Simulation summary

r²SCAN+rVV10 gives Ba11Sb4Te5 (Cc) a calculated energy band gap of 1.4 eV.
DFT-HSE06 predicts that In₂S₂Se (Fddd) has a calculated energy band gap of 1.1 eV.
DFT-r2SCAN gives O₇SbY₃ (Cmcm) a calculated energy band gap of 3.8 eV.
DFT-r2SCAN predicts that ZnBeS2 (I-42d) has a calculated energy band gap of 3.6 eV.
DFT-HSE06 gives GeO₄S (Pnma) a calculated energy band gap of 6.2 eV.
HSE06+D3 predicts that Mo₃S₁₆Se₈W₅ (C2) has a calculated energy band gap of 1.8 eV.
DFT-r2SCAN predicts that Cs₆Ga₄PtS₁₀ (C2/m) has a calculated energy band gap of 2.4 eV.
DD-RSH-CAM with spin-orbit coupling predicts that CaCdGe2N4 (I-4) has a calculated energy band gap of 2.9 eV.
r²SCAN+rVV10 gives FSbTh (P6̄m2) a calculated energy band gap of 0.0 eV.
G0W0 with spin-orbit coupling gives Be₇HgTe₈ (P3m1) a calculated energy band gap of 2.1 eV.
DFT-r2SCAN predicts that Ru₅Si₄ (Pnma) has a calculated energy band gap of 0.0 eV.
DFT-r2SCAN predicts that Li₁₃N₁₂Zn₁₁ (P3m1) has a calculated energy band gap of 0.0 eV.
DFT-r2SCAN gives PbLa2O4 (Fd-3m) a calculated energy band gap of 3.1 eV.
DFT-HSE06 predicts that BeS (Cc) has a calculated energy band gap of 3.4 eV. When BeS (F-43m) is measured, the band gap is 5.5 eV.
DFT-r2SCAN gives Cd₂O₄Ti (Fd3̄m) a calculated energy band gap of 2.9 eV.
G0W0 with spin-orbit coupling predicts that Al₂As₄CdIn₂S₄Zn₃ (P1) has a calculated energy band gap of 2.3 eV.
DFT-HSE06 predicts that T′-lanthanum cuprate (I4/mmm) has a calculated energy band gap of 2.2 eV.
DFT-HSE06 predicts that As₂Ge₃Te₆ (P6₃mc) has a calculated energy band gap of 0.3 eV.
DFT-r2SCAN predicts that AsN₂Rb (Cmce) has a calculated energy band gap of 2.3 eV.
evGW0 predicts that BaN₂Si (Cmce) has a calculated energy band gap of 4.8 eV. As measured, it has an optical gap of 4.1 eV (roughly, at an unstated temperature).
DD-r²SCANH with spin-orbit coupling predicts that KLiBaCaH6 (F-43m) has a calculated energy band gap of 5.0 eV.
DFT-HSE06 predicts that Al2OTe2 (P-3m1) has a calculated energy band gap of 3.4 eV.
DFT-HSE06 predicts that CaO₆SbYZn (Pc) has a calculated energy band gap of 4.7 eV.
DFT-r2SCAN predicts that H₂NaP₃ (Cc) has a calculated energy band gap of 2.1 eV.